DFT results

## SnO in Pmn21
optB86b-vdW results
energy of formation: -1.39 eV per atom
expt.: SnO (P4/nmm): formation enthalpy -285.8 kJ/mol (298 K, Barin thermochemical tables)

## orthorhombic CrNb$_{2}$O$_{7}$Rb in Pmc2$_{1}$
PBE+U results
energy of formation: -2.68 eV per atom

## hexagonal CLi$_{6}$Se in P-6m2
PET-MAD-S 1.6 (machine-learned potential) results
energy of formation: -0.31 eV per atom

## monoclinic ordered Hf$_{0.5}$Zr$_{0.5}$O$_{2}$ in P2$_{1}$/c
SevenNet-l3i5 (machine-learned potential) results
energy of formation: -3.41 eV per atom

## rhombohedral ordered Sn$_{0.5}$Ge$_{0.5}$S in R-3m
MACE-MPA-0 (machine-learned potential) results
energy of formation: -0.29 eV per atom

## CrFeB8 in P2/m
GGA-PBEsol results
energy of formation: -0.29 eV per atom

## monoclinic GeSiSn in Pm
LAK results
remark: doubtful: it includes the strain energy of another functional's geometry
energy of formation: 0.12 eV per atom

## LaOs3Si2 in P6/mmm
LAK results
remark: doubtful: it includes the strain energy of another functional's geometry
energy of formation: -0.44 eV per atom

## CdCl$_{6}$Ge, freestanding sheet
PBE+SOC results
remark: doubtful: it includes the strain energy of another functional's geometry
energy of formation: -0.95 eV per atom

## tetragonal Al$_{4}$AsN$_{2}$Sb in P-42m
rSCAN results
energy of formation: -0.59 eV per atom

## Na2SnCPO7 in P21/m
GGA-PBEsol results
energy of formation: -1.90 eV per atom

## tetragonal Fe$_{2}$OsPt in P4/mmm
r2SCAN meta-GGA results
remark: doubtful: it includes the strain energy of another functional's geometry
energy of formation: -0.01 eV per atom

## tetragonal CaO$_{2}$OsS in P4/mmm
RPBE results
remark: doubtful: it includes the strain energy of another functional's geometry
energy of formation: -1.11 eV per atom

## TaRhRu2 in P4/mmm
r2SCAN meta-GGA results
remark: doubtful: it includes the strain energy of another functional's geometry
energy of formation: -0.35 eV per atom

## trigonal HfOSTi in P3m1
SevenNet-0 (machine-learned potential) results
energy of formation: -1.73 eV per atom

## hexagonal CoInO$_{3}$ in P6$_{3}$/mmc
PW91 results
energy of formation: -1.23 eV per atom